Compound	Space group	System	Method	Remark	Result	experiment
Ca2TiO4	Pbam	-	DD-RSH-CAM	-	theoretical smallest direct gap 5.900 eV	-
orthorhombic BaAlGaSe₄	Ama2, orthorhombic	[001] axis strained uniaxially by -3%	PET-OMat-S+D3(BJ) (machine-learned potential)	-	average volume per atom 28.1 Å³ per atom	-
CH4	I-43m	-	PBEsol+D3(BJ)	-	frequency of the lowest Γ-point optical mode (negative values denote imaginary frequencies) 153.6 cm⁻¹	-
kesterite Cu₂ZnGeS₄	-	-	PBE0-1/3	-	theoretical band gap 3.39 eV	band gap = 2.07 eV (300 K, optical transmission)
monoclinic ordered K₀.₂₅Na₀.₂₅Li₀.₅BeP	C2/m, monoclinic	-	DFT-PBEsol	doubtful	orientationally averaged effective hole mass (harmonic average) 0.439 m_e	-
ZrNiCu4	F-43m	-	TPSS	-	N(E) within ~0.2 eV of E_F 0.413 states/eV per atom	-
rhombohedral ordered MgS₀.₅Se₀.₅	R-3m, rhombohedral	+0.5% (0001) biaxial strain	evGW0@r²SCAN	-	theoretical band gap 3.64 eV	-
NaCl-type BaO	-	-0.5% (110) biaxial strain	DFT (LDA)	-	average volume per atom 20.2 Å³ per atom	-
trigonal MgCd₂Zn₃S₆	P3m1, trigonal	-	DFT-HSE06	-	theoretical band gap 2.58 eV	-
rhombohedral NaH₃N₃C₃O₃Cl	R3m, rhombohedral	-0.75% (0001) biaxial strain	HISS	-	theoretical band gap 7.21 eV	-
tetragonal ordered In₀.₆Al₀.₄P	I-4m2, tetragonal	+1% (001) biaxial strain	GFN1-xTB (tight binding)	-	average volume per atom 24.5 Å³ per atom	-
cubic MgTaCu₂	Fm-3m, cubic	-	DFT (LDA)	without LO-TO splitting	highest phonon wavenumber at q = 0 (without LO–TO splitting) 310 cm⁻¹	-